DFT results

C24H16F4I2N2 in P-1, No. 2
functional: rVV10
lattice constant a: 6.199 angstrom
b lattice parameter: 9.128 angstrom
c lattice constant: 10.80 angstrom
density: 2.042 g cm⁻³
avg. NN distance rNN: 1.244 angstrom
smallest first-neighbour distance of carbon: 1.087 angstrom
experiment: a = 6.899, b = 9.007, c = 10.535 Å (single crystal, 173 K, single-crystal X-ray diffraction, on the paper's own axes)

VFe5S8 in Pm, -1.6% biaxial strain in the (001) plane
functional: r2SCAN
lattice constant a: 8.574 angstrom
b lattice parameter: 3.167 angstrom
c lattice constant: 8.838 angstrom
density: 4.572 g cm⁻³
avg. NN distance rNN: 2.193 angstrom
smallest first-neighbour distance of sulfur: 2.123 angstrom

CoPt3Al12 in P4/mmm, No. 123, ε_biax = -0.75% in the (001) plane
functional: r2SCAN
lattice constant a: 3.831 angstrom
c lattice constant: 15.52 angstrom
density: 7.054 g cm⁻³
avg. NN distance rNN: 2.684 angstrom
smallest first-neighbour distance of platinum: 2.709 angstrom
maximum first-shell bond length around platinum: 2.797 angstrom

ZrNbGa in I4/mmm, No. 139, +2% [110] uniaxial strain
functional: r2SCAN
lattice constant a: 3.890 angstrom
c lattice constant: 15.15 angstrom
density: 7.356 g cm⁻³
avg. NN distance rNN: 2.771 angstrom
smallest first-neighbour distance of niobium: 2.720 angstrom
maximum first-shell bond length around niobium: 2.818 angstrom

WRh3 in Pm-3m, No. 221
functional: r2SCAN
lattice constant a: 3.833 angstrom
density: 14.52 g cm⁻³
avg. NN distance rNN: 2.711 angstrom

B-tantalum(V) oxide in C2/c, No. 15, ε_biax = -1% in the (100) plane
functional: HSE06
lattice constant a: 12.89 angstrom
b lattice parameter: 4.825 angstrom
c lattice constant: 5.484 angstrom
density: 8.854 g cm⁻³
avg. NN distance rNN: 1.891 angstrom
smallest first-neighbour distance of oxygen: 1.838 angstrom
experiment: Ta2O5 (C2/c): a = 12.785, b = 4.854, c = 5.528 Å (X-ray powder diffraction, on the paper's own axes); unstrained Ta2O5 (phase not stated): density 8.2 g/cm³ (given as specific gravity)

Sc4Sb3Se in Cmmm, +0.5% biaxial strain in the (001) plane
functional: r2SCAN
lattice constant a: 8.247 angstrom
b lattice parameter: 11.64 angstrom
c lattice constant: 4.077 angstrom
density: 5.297 g cm⁻³
avg. NN distance rNN: 2.884 angstrom
smallest first-neighbour distance of selenium: 2.866 angstrom

C4Cl6 in C2/m, No. 12, P = 6 GPa
functional: HSE06+D3
lattice constant a: 7.378 angstrom
b lattice parameter: 8.691 angstrom
c lattice constant: 5.566 angstrom
density: 2.492 g cm⁻³
avg. NN distance rNN: 1.581 angstrom
smallest first-neighbour distance of chlorine: 1.749 angstrom

BaAl2ZrO6 in R32
functional: HSE06
lattice constant a: 5.332 angstrom
c lattice constant: 13.12 angstrom
density: 5.836 g cm⁻³
avg. NN distance rNN: 1.990 angstrom

Nb11Ru in Immm, No. 71, +3% [010] uniaxial strain
functional: r2SCAN
lattice constant a: 4.618 angstrom
b lattice parameter: 6.752 angstrom
c lattice constant: 13.64 angstrom
density: 8.771 g cm⁻³
avg. NN distance rNN: 2.803 angstrom
smallest first-neighbour distance of niobium: 2.783 angstrom

Ta6V2Pd in Immm, No. 71, +1.5% [010] uniaxial strain
functional: r2SCAN
lattice constant a: 3.278 angstrom
b lattice parameter: 9.613 angstrom
c lattice constant: 9.556 angstrom
density: 14.27 g cm⁻³
avg. NN distance rNN: 2.755 angstrom
smallest first-neighbour distance of tantalum: 2.745 angstrom

Co2PdNi9 in P4/mmm, No. 123
functional: PBEsol
lattice constant a: 3.513 angstrom
c lattice constant: 10.49 angstrom
density: 9.654 g cm⁻³
avg. NN distance rNN: 2.437 angstrom